Simulation summary

Al2Ag2NiRhTi2 in P-4m2, #115 / PET-OMat-S (machine-learned potential) / volume 15.2 Å³/atom
4H-Ge in P63/mmc, +1% uniaxial strain along [0001] / DFT-PBEsol / volume 23.0 Å³/atom; vs experiment: unstrained Ge (Fd-3m): volume = 22.64 Å³/atom (298 K, diffraction)
Ni7Fe2 in P-31m, #162 / DFT-PBEsol / lattice constant a 4.269 Å / lattice constant c 6.023 Å / density 9.128 g/cm³ / mean distance to the nearest neighbour 2.451 Å
Sr3PSb in Pmmn, #59 / DFT-PBEsol / volume 33.3 Å³/atom
Mg2Ge3ZnS6 in P2/m, #10, at 9 GPa / DFT (r2SCAN) / lattice constant a 6.242 Å / lattice constant b 3.610 Å / lattice constant c 8.845 Å / density 4.368 g/cm³ / mean distance to the nearest neighbour 2.540 Å / shortest distance from S to its first shell of neighbours 2.531 Å
ordered Sn0.5Ge0.5Se0.125S0.125Te0.75 in Pm, #6, -2% (001) biaxial strain / PBE0 (remark: doubtful) / computed smallest direct gap 0.897 eV
Mn4ZrFe5 in P4/mmm, at 6 GPa / optB88-vdW / density of states within about 0.2 eV of the Fermi level 1.475 states/eV per atom / spin polarisation near the Fermi level 35.88 % / largest spin moment on one atom 2.010 μB
Ge2Bi2S5 in Cm / DFT (r2SCAN) / computed band gap 0.73 eV
Ga2MgGeN4 in Pmm2, #25, at the lattice parameters of MgGa2SnN4 / DFT (r2SCAN) / mean distance to the nearest neighbour 1.927 Å / mean distance from the Ge site to its 4 nearest neighbours 1.937 Å
Li5NBr2 in Immm / PBEsol+D3(BJ) / computed band gap 2.31 eV
Bi2Cu3KRb2 in R-3m, #166 / PBEsol+D3(BJ) / mean electron effective mass 0.21 m_e
Rh3Ni3Ru2Al8 in P4mm / MN15-L / computed band gap 0.00 eV
Ac2SeH4 in R-3m, #166 / TM / computed smallest direct gap 2.822 eV
carbon dioxide in Pbcn, #60, at 4.5 GPa / CHGNet 0.3.0+D3(BJ) (machine-learned potential) / volume 10.8 Å³/atom; vs experiment: CO2 (Pa-3) at ambient pressure: volume = 14.82 Å³/atom (150 K, diffraction)
As4Te2S in R-3m, #166 / PET-OMat-S+D3(BJ) (machine-learned potential) (remark: doubtful: it relaxed to a cell whose proportions differ from the given one's by over 8%) / shear modulus (Hill average) 33.65 GPa / Young's modulus (Hill average) 83.90 GPa / elastic constant C11 112.0 GPa / elastic constant C12 33.08 GPa / elastic constant C13 38.58 GPa / elastic constant C33 65.88 GPa
BaMg2Si2O7 in C2/c, +4.5% biaxial strain in the (001) plane / DFT (r2SCAN) / lattice constant a 7.570 Å / lattice constant b 13.26 Å / lattice constant c 13.36 Å / density 3.509 g/cm³ / mean distance to the nearest neighbour 1.767 Å / shortest distance from Mg to its first shell of neighbours 1.957 Å; vs experiment: BaMg2Si2O7 (C2/c): a = 7.241, b = 12.71, c = 13.75 Å (295 K, powder XRD, on the paper's own axes)
AlIn5P4As2 in P3m1, #156, +3% (11-20) biaxial strain / HSEsol / computed band gap 0.44 eV
FeLa2O4 in I4/mmm, #139 / hybrid DFT (HSE06) / computed band gap 0.00 eV
GaNiPt4 in Cmmm, #65, ferromagnetic (001) planes stacked antiferromagnetically / DFT (r2SCAN) / density of states within about 0.4 eV of the Fermi level 0.686 states/eV per atom / largest spin moment on one atom 0.798 μB
Fe3Al2Sn in P-3m1 / PET-OMat-S (machine-learned potential) / lowest optical phonon at the zone centre (negative if imaginary) 147.3 cm⁻¹
Mg2HgZnSe4 in R3m / PET-OMat-S (machine-learned potential) / shear modulus (Hill average) 16.78 GPa / Young's modulus (Hill average) 44.87 GPa / elastic constant C11 72.13 GPa / elastic constant C12 33.37 GPa / elastic constant C13 30.47 GPa / elastic constant C33 79.85 GPa
Hg2Ag3CuSi2S8 in P1, #1, at 1.5 GPa / hybrid DFT (HSE06) / volume 21.3 Å³/atom
La5ZnPb3 in P63/mcm, -0.8% biaxial strain in the (0001) plane / r2SCAN+rVV10 / volume 31.6 Å³/atom
Al6Mn2CeLa in Fm-3m, #225 / MACE-MPA-0 (machine-learned potential) (remark: without LO-TO splitting) / highest zone-center phonon frequency 435 cm-1